Zn4SeTe3 (P3m1) was studied in GW (G₀W₀@HSE06), where its calculated lowest direct band-gap energy E<sub>dir</sub> equals 1.985 eV. Within HISS, AgInSe<sub>4</sub>Zn<sub>2</sub> (I-42m, no. 121) (on the lattice of AgZn2InS4) is found to have a calculated lowest direct band-gap energy E<sub>dir</sub> of 2.398 eV. beta-cristobalite O<sub>2</sub>Si (I-42d, no. 122) (+4.5% biaxial strain in the (110) plane, other dimensions held) was studied in evGW@r2SCAN, where its calculated lowest direct band-gap energy E<sub>dir</sub> equals 9.666 eV. Experimentally, unstrained O2Si (P42/mnm) has an optical gap of 8.75 eV (single crystal, 290 K, optical absorption threshold). Within HSE12s, Cu<sub>2</sub>S<sub>3</sub>Si (Imm2, no. 44) is found to have a calculated lowest direct band-gap energy E<sub>dir</sub> of 1.267 eV. Measurements on Cu2S3Si (Cc) find a band gap of 2.56 eV (powder). Within GW (G₀W₀@HSE06), Si<sub>5</sub>Sn (I-4m2, no. 119) is found to have a calculated lowest direct band-gap energy E<sub>dir</sub> of 1.000 eV. Within evGW0@r2SCAN, B<sub>2</sub>Ba<sub>2</sub>CdO<sub>6</sub> (C2/m, no. 12) (+3% uniaxial strain along [010]) is found to have a calculated lowest direct band-gap energy E<sub>dir</sub> of 5.632 eV. Within sX-LDA, wurtzite GaP is found to have a calculated lowest direct band-gap energy E<sub>dir</sub> of 1.796 eV. Experiment gives GaP (P63mc) a band gap of 2.19 eV (nanostructure, film, 10 K, photoluminescence excitation). ReAlSn (P4/nmm) was studied in HSEsol, where its calculated lowest direct band-gap energy E<sub>dir</sub> equals 1.222 eV. Within HISS, Cd<sub>5</sub>MgS<sub>4</sub>Se<sub>2</sub> (P-3m1, no. 164) is found to have a calculated lowest direct band-gap energy E<sub>dir</sub> of 1.454 eV. AgCl<sub>4</sub>Cu<sub>3</sub> (I-42m, no. 121) (-0.8% biaxial strain in the (001) plane) was studied in HSE, where its calculated lowest direct band-gap energy E<sub>dir</sub> equals 2.179 eV, its E(ε) − E(0) equals 0.217 meV atom⁻¹ and its half-trace of the in-plane stress tensor (compression negative) equals -0.202 GPa. Within HSE, CdGa<sub>4</sub>MgO<sub>8</sub> (F-43m, no. 216) (on the lattice of MgCdIn4O8) is found to have a calculated lowest direct band-gap energy E<sub>dir</sub> of 2.733 eV. Within HSE, Br<sub>5</sub>Cs<sub>2</sub>IZr (I4mm, no. 107) (-1.6% biaxial strain in the (100) plane) is found to have a calculated lowest direct band-gap energy E<sub>dir</sub> of 3.325 eV. TlNaAg2Se2 (P-3m1) (on the lattice of KNaAg2Se2) was studied in TPSSh, where its calculated lowest direct band-gap energy E<sub>dir</sub> equals 0.495 eV. K2PdH6 (Fm-3m) was studied in HSE03, where its calculated lowest direct band-gap energy E<sub>dir</sub> equals 4.308 eV. S<sub>4</sub>Se<sub>2</sub>Sn<sub>2</sub>Zr (P3m1, no. 156) was studied in r²SCAN, where its calculated lowest direct band-gap energy E<sub>dir</sub> equals 1.547 eV. BeMg3S4 (I-42m) was studied in HLE17, where its calculated lowest direct band-gap energy E<sub>dir</sub> equals 4.803 eV. Within r²SCAN, Na<sub>2</sub>S<sub>2</sub>Sr (P-3m1, no. 164) is found to have a calculated lowest direct band-gap energy E<sub>dir</sub> of 3.580 eV. Within WC, SnSr<sub>2</sub> (Fm-3m, no. 225) (at 2 GPa) is found to have a calculated lowest direct band-gap energy E<sub>dir</sub> of 0.380 eV. Cs<sub>3</sub>FH<sub>2</sub> (Immm, no. 71) (at 1.5 GPa) was studied in HSEsol+SOC, where its calculated lowest direct band-gap energy E<sub>dir</sub> equals 3.602 eV. Within rSCAN, GaTaO4 (Cmmm) is found to have a calculated lowest direct band-gap energy E<sub>dir</sub> of 2.477 eV. Within HSE, Br<sub>2</sub>ClTl<sub>3</sub> (Immm, no. 71) is found to have a calculated lowest direct band-gap energy E<sub>dir</sub> of 2.945 eV. LiTaOsPb (F-43m) was studied in HSE, where its calculated lowest direct band-gap energy E<sub>dir</sub> equals 1.994 eV. Within HSE, TlSiP (R3m) (on the lattice of AlSiP) is found to have a calculated lowest direct band-gap energy E<sub>dir</sub> of 0.891 eV. CuAu-ordered GaAlN2 (P-4m2) (at 12 GPa) was studied in HSE06@PBE, where its calculated lowest direct band-gap energy E<sub>dir</sub> equals 4.667 eV. Within r²SCAN, Sc4TiO8 (C2/m) (+0.75% biaxial strain in the (010) plane) is found to have a calculated lowest direct band-gap energy E<sub>dir</sub> of 3.382 eV. BiSbSnSr<sub>2</sub> (P2<sub>1</sub>/m, no. 11) was studied in HISS, where its calculated lowest direct band-gap energy E<sub>dir</sub> equals 0.515 eV. Within HSE, Br<sub>6</sub>LiNaSn<sub>2</sub> (R3, no. 146) is found to have a calculated lowest direct band-gap energy E<sub>dir</sub> of 3.695 eV. Na<sub>2</sub>S<sub>3</sub>SeSiSr (Cm, no. 8) was studied in r2SCAN0+SOC, where its calculated lowest direct band-gap energy E<sub>dir</sub> equals 5.006 eV. Within B3LYP, As<sub>2</sub>Ga<sub>7</sub>P<sub>3</sub>Sb<sub>2</sub> (R3m, no. 160) is found to have a calculated lowest direct band-gap energy E<sub>dir</sub> of 0.514 eV. Within r2SCAN+D3(BJ)-ATM, Na3MoO3F3 (R3) (-3% biaxial strain in the (0001) plane) is found to have a calculated lowest direct band-gap energy E<sub>dir</sub> of 4.668 eV. Pb5SSe3Te (I4mm) (-0.75% uniaxial strain along [001]) was studied in HSE, where its calculated lowest direct band-gap energy E<sub>dir</sub> equals 0.791 eV, its E(ε) − E(0) equals 0.259 meV atom⁻¹ and its uniaxial stress σ (positive in tension) equals -0.382 GPa. Within GGA-PBEsol, F<sub>6</sub>K<sub>2</sub>S (Fm-3m, no. 225) is found to have a calculated lowest direct band-gap energy E<sub>dir</sub> of 3.885 eV.